DFT-PBEsol gives orthorhombic KY2CuS4 [Cmcm] an a-axis lattice constant of 3.900 Å, a b-axis lattice constant of 13.32 Å and a c-axis length of 13.51 Å. Experimentally, KY2CuS4 (Cmcm) has a = 3.947, b = 13.345, c = 13.668 Å (153 K, X-ray diffraction, on the paper's own axes).
DFT-PBEsol predicts that neutral Mg on the Fe site in tetragonal MgFe2O4 [I41/amd] (28-atom cell, chemical potentials of the pure elements) has an energy of formation of -3.26 eV.
DFT-PBE gives cubic NbIr3 [Pm-3m] an a-axis lattice constant of 3.920 Å, a mass per unit volume of 18.45 g/cc, an avg. NN distance rNN of 2.772 Å and a shortest interatomic distance of 2.772 Å. Experiment gives it a = 3.893 Å (diffraction) and a density of 18.8 g/cm³ (L12).
DFT-PBE predicts that rhombohedral Cr2Te3 [R-3] has a cell volume per atom of 25.3 Å^3/atom. Experimentally, Cr2Te3 (P-31c) has a volume of 24.27 Å³/atom (diffraction).
DFT-PBE predicts that orthorhombic Hf2SiGeO8 [Immm] has a mean nearest-neighbour (NN) distance of germanium for a coordination number of 6 of 1.960 Å.
DFT-PBEsol gives a Ge-on-Bi substitution in cubic CsBi2 [Fd-3m] (site fraction 1/16) a DOS within ~0.4 eV of EF of 0.474 states/eV per atom.
DFT-HSE06 gives monoclinic HfPt3S3Se5 [Pm] a theoretical band-gap energy of 0.88 eV.
DFT-PBEsol gives the (11-20) surface of GaBSb2 [R3m] (8.1 Å film) a valence band maximum below the vacuum level of 4.57 eV.
DFT-PBEsol predicts that a (11-20) slab of trigonal Al2Ni [P-3m1] (film 9.7 angstroms in thickness) has an avg. NN distance rNN of 2.402 Å, a vertical distance between the film's topmost and bottommost nuclei of 8.462 Å and a shortest interatomic distance of 2.315 Å.
PET-OMat-S (machine-learned potential) predicts that tetragonal HfNbCN [P4/mmm] has a C44 of 100.7 GPa.
MACE-MPA-0 (machine-learned potential) gives rhombohedral CdZnNCl [R3m] a Hill-averaged shear modulus GH of 11.77 GPa, a VRH-averaged elastic modulus E of 31.02 GPa, a C11 of 78.89 GPa, a C12 of 19.25 GPa, a C13 of 3.92 GPa and a C33 of 53.26 GPa.
DFT-PBE gives a (010) slab of orthorhombic PdNiSi2 [Pmc21] (film 11.9 angstroms in thickness) an E_vac − EF of 4.30 eV.
DFT (LDA) gives a sheet of ZrMoSe2Te2 [Cm] (1 layer) a DOS within ~0.2 eV of EF of 0.447 states/eV per atom.
DFT-PBE gives the (11-20) surface of Sr2H3I [P-3m1] (8.5 Å film) a vertical distance between the film's topmost and bottommost nuclei of 6.904 Å and a shortest interatomic distance of 2.354 Å.
DFT-PBE gives NaCl-type LiBr an a-axis lattice constant of 5.513 Å, a mass per unit volume of 3.443 g/cc, an avg. NN distance rNN of 2.756 Å and a mean nearest-neighbour (NN) distance of bromine for a coordination number of 6 of 2.756 Å. When it is measured, a = 5.5 Å (rock-salt, powder X-ray diffraction) and the density is 3464 kg/m³ (298 K).
rVV10 predicts that Br substituting for Te (site 3 of 8) in ZrMo3Te8 [Pm] (1 in 16) has a DOS within ~0.4 eV of EF of 0.591 states/eV per atom.
DFT-PBE predicts that tetragonal TaTiRu2 [P4/mmm] has a formation enthalpy of -0.54 eV per atom.
DFT (LDA) gives the neutral N interstitial in tetragonal SrAuSi3 [I4mm] (biaxially strained by +0.75% in the (001) plane (ordered-cell indices), supercell of 25 atoms) a DOS within ~0.4 eV of EF of 0.278 states/eV per atom.
PBE+D3(BJ) predicts that a Si-on-N substitution (site 1 of 4) in trigonal GaAl5N4As2 [P3m1] (site fraction 1/16) has a DOS within ~0.4 eV of EF of 0.109 states/eV per atom.
DFT-PBEsol gives the (100) surface of Cu2NCl [C2] (7.1 Å film) a surface energy γ of 0.69 J/m².
LAK predicts that trigonal HfTi2N3 [P-3m1] has a DOS within ~0.4 eV of EF of 0.362 states/eV per atom.
r2SCAN+D3(BJ) predicts that a 2D sheet of monoclinic Al8Te2Se3S3 [Cm] (2 ML) (remark: doubtful) has an electron affinity of 3.82 eV.
DFT-r2SCAN gives the (010) surface of Ga3AlPAs3 [Cm] (9.9 Å film) an electron affinity of 4.24 eV.
DFT-PBEsol gives the (100) surface of Au3In [Pmmn] (4.7 Å film) an E_vac − EF of 4.75 eV.